tetragonal TlSe (I4/mcm): calculated and measured properties

### Pressure slope of the gap
| source | value | notes |
|---|---|---|
| r2SCAN+rVV10 | -181 meV/GPa | calculated |
| expt. | -200 meV/GPa | TlSe type, indirect, optical absorption under pressure |
| expt. | -185 meV/GPa | TlSe type, indirect |

### Band gap
| source | value | notes |
|---|---|---|
| vdW-DF-cx | 0.00 eV | calculated |
| LDA | 0.00 eV | calculated |
| G0W0 from HSE06, on the r2SCAN+rVV10 structure | 0.84 eV | calculated |
| TASK, on the r2SCAN+rVV10 structure | 0.52 eV | calculated |
| B3LYP | 1.60 eV | calculated |
| HSE06 | 0.72 eV | calculated |
| PBE | 0.20 eV | calculated |
| r2SCAN | 0.38 eV | calculated |
| r2SCAN+D3 | 0.22 eV | calculated |
| HLE17, on the r2SCAN+rVV10 structure | 0.38 eV | calculated |
| mBJ | 0.57 eV | calculated |
| vdW-DF2 | 0.16 eV | calculated |
| PBEsol | 0.00 eV | calculated |
| PBE0 | 1.47 eV | calculated |
| expt. | 0.74 eV | - |
| expt. | 0.74 eV | 298 K |

### Lattice constant a
| source | value | notes |
|---|---|---|
| PBEsol | 7.947 Å | calculated |
| BEEF-vdW | 8.336 Å | calculated |
| BLYP | 8.626 Å | calculated |
| MS2 | 8.043 Å | calculated |
| HSEsol | 7.982 Å | calculated |
| optB86b-vdW | 8.031 Å | calculated |
| r2SCAN | 8.146 Å | calculated |
| PBE+D3 | 8.007 Å | calculated |
| LDA | 7.809 Å | calculated |
| rVV10 | 8.162 Å | calculated |
| HSE06 | 8.182 Å | calculated |
| HSE06+D3 | 7.887 Å | calculated |
| PBE | 8.254 Å | calculated |
| PBE0 | 8.173 Å | calculated |
| expt. | 8.02 Å | - |

### Formation energy
| source | value | notes |
|---|---|---|
| vdW-DF3-opt2 | -0.258 eV/atom | calculated |
| HSE06 | -0.333 eV/atom | calculated |
| r2SCAN, corrected for spin-orbit coupling | -0.335 eV/atom | calculated |
| optB88-vdW | -0.278 eV/atom | calculated |
| LDA | -0.234 eV/atom | calculated |
| PBE0 | -0.352 eV/atom | calculated |
| revPBE | -0.255 eV/atom | calculated |
| RPBE | -0.254 eV/atom | calculated |
| r2SCAN+rVV10, corrected for spin-orbit coupling | -0.329 eV/atom | calculated |
| optB86b-vdW | -0.267 eV/atom | calculated |
| PBEsol | -0.247 eV/atom | calculated |
| r2SCAN0 | -0.427 eV/atom | calculated |
| PET-MAD (a learned potential that was trained on r2SCAN), at its own relaxed structure and not DFT's | -0.4 eV/atom | calculated |
| r2SCAN | -0.377 eV/atom | calculated |
| expt. | -61 kJ/mol, or -0.316 eV/atom | formation enthalpy, α, 298.15 K, electrochemical cell |
| expt. | -61.3 kJ/mol, or -0.318 eV/atom | formation enthalpy, 298 K |
| expt. | -14.65 kcal/mol, or -0.3176 eV/atom | formation enthalpy, 298 K |

### Lattice constant c
| source | value | notes |
|---|---|---|
| HSE06 | 7.072 Å | calculated |
| HSE06+D3 | 6.928 Å | calculated |
| r2SCAN | 7.084 Å | calculated |
| HSEsol | 6.953 Å | calculated |
| RPBE | 7.304 Å | calculated |
| PBE | 7.152 Å | calculated |
| OFR2 | 7.009 Å | calculated |
| LDA | 6.88 Å | calculated |
| PBE0 | 7.068 Å | calculated |
| BLYP | 7.383 Å | calculated |
| r2SCAN0 | 7.04 Å | calculated |
| optB86b-vdW | 7.064 Å | calculated |
| r2SCAN+D4 | 7.115 Å | calculated |
| PBEsol | 6.968 Å | calculated |
| expt. | 7 Å | TlSe type, normal conditions |
| expt. | 7.014 Å | - |

### Density
| source | value | notes |
|---|---|---|
| HSEsol | 8.5 g/cm³ | calculated |
| r2SCAN | 8.007 g/cm³ | calculated |
| r2SCAN+rVV10 | 8.32 g/cm³ | calculated |
| HSE06 | 7.95 g/cm³ | calculated |
| PBE | 7.726 g/cm³ | calculated |
| expt. | 8.15 g/cm³ | tetragonal |
| expt. | 8.2 g/cm³ | tetragonal |